3R-tungsten disulfide (space group R3m) by PBE+D3(BJ) -> calculated min. direct gap 1.919 eV [measured: smallest direct gap 2.06 eV (3R, 77 K, A exciton transition energy, exciton binding not added)]
ordered Sn₀.₁₂₅Ge₀.₈₇₅Se (space group Cm), +0.8% (001) biaxial strain by PBE0@PBE -> calculated min. direct gap 2.226 eV
SbTaO4 (space group Cmmm) by DFT-PBE -> calculated min. direct gap 1.020 eV [measured: SbTaO4 (Pna21): band gap 3.7 eV (powder, diffuse reflectance)]
ZnSnPAs (space group Pmm2) by DFT-r2SCAN -> calculated min. direct gap 0.432 eV
zinc-blende GaN (space group F-43m) by SCAN -> calculated min. direct gap 2.055 eV [measured: band gap 3.28 eV]
Cs₄BiTaCl₁₂ (space group P-3m1) by DFT-HSE06 -> calculated min. direct gap 2.331 eV
hexagonal La2O3 (space group P-3m1), -3% biaxial strain in the (0001) plane, other dimensions held by DFT-PBEsol -> calculated min. direct gap 3.816 eV [measured: La2O3 (C-form, Ia-3): optical gap 5.6 eV (film, onset of strong absorption, UV absorption edge)]
Zn2SiO4 (space group I-42d), +1.5% biaxial strain in the (001) plane by HSE06@PBE -> calculated min. direct gap 4.702 eV [measured: unstrained Zn2SiO4 (willemite, R-3): band gap 5.4 eV]
rhombohedral indium oxide by GLLB-SC -> calculated min. direct gap 2.962 eV [measured: In2O3 (Ia-3): band gap 2.95 eV (ceramic, diffuse reflectance)]
MoSTe (space group R3m) by HSE06+D3(BJ)-ATM -> calculated min. direct gap 1.843 eV
bismuth phosphate (BiPO₄) (space group Cmcm), +1.5% (010) biaxial strain by HSE06@PBE -> calculated min. direct gap 5.541 eV
Ge2SiN4 (space group I-42d), -1.5% uniaxial strain along [100] by HSE06@PBE -> calculated min. direct gap 3.960 eV
ordered Sn₀.₅Si₀.₅O₂ (space group F-43m) by GW (G0W0 from PBEsol) -> calculated min. direct gap 5.904 eV
anatase titanium dioxide (space group I4₁/amd), +1.5% (001) biaxial strain by LDA (VWN) -> calculated min. direct gap 2.294 eV [measured: unstrained TiO2 (anatase, I41/amd): smallest direct gap 3.5 eV]
BiSb₅Te₉, 2D form, +0.5% uniaxial strain along the shortest lattice vector by HSE06@PBE -> calculated min. direct gap 1.275 eV
SrCdZnAs₂ (space group P3m1) by DFT (LDA) (remark: doubtful: the gap is so narrow that the bands may be crossed or inverted) -> calculated min. direct gap 0.073 eV